Simulation summary

Formula & Space group & System & Method & Remark & Result & measured \\
\hline
RuCoNiGe6 & Imm2 & - & PET-OMat-S (machine-learned potential) & without LO-TO splitting & highest Γ-point phonon frequency 227 cm⁻¹ & - \\
PbSnO3 & Pm-3m & at 5 GPa & WC & - & calculated band gap 1.12 eV & PbSnO3 (Fd-3m) at ambient pressure: band gap 2.8 eV (powder, UV-vis diffuse reflectance) \\
orthorhombic Zr2LaKO6 & Pmm2 & - & MACE-MPA-0 (machine-learned potential) & - & Voigt–Reuss–Hill shear modulus 61.94 GPa; VRH Young's modulus 160.6 GPa; VRH Poisson's ratio 0.296; polycrystalline longitudinal sound velocity 6.451 km/s; vt (polycrystal) 3.472 km/s; Debye temperature from elastic wave velocities 470.6 K & - \\
cubic ZrN & - & - & PBEsol & - & near-Fermi-level density of states (DOS, window half-width ≈ 0.4 eV) 0.315 states/eV per atom; highest zone-center phonon frequency of the computed cell 501.2 cm⁻¹ & - \\